First-principles data

Within PBEsol, HfSrO3 (Imma) (-0.5% uniaxial deformation along [100]) is found to have a volume per atom of 13.4 Å³ per atom.
Within SevenNet-0+D3(BJ) (machine-learned potential), ordered Zr0.5Ti0.5S2 (P-3m1) (+3% (0001) biaxial strain) is found to have a volume per atom of 20.7 Å³ per atom.
Within PBE, SnGeTe2 (C2/m) is found to have a volume per atom of 30.2 Å³ per atom.
As measured, unstrained MgF2 (P42/mnm) has a volume of 10.87 Å³/atom (diffraction). Within PET-OMAD-S+D3(BJ) (machine-learned potential), tetragonal MgF2 (-1.2% (001) biaxial strain) is found to have a volume per atom of 10.6 Å³ per atom.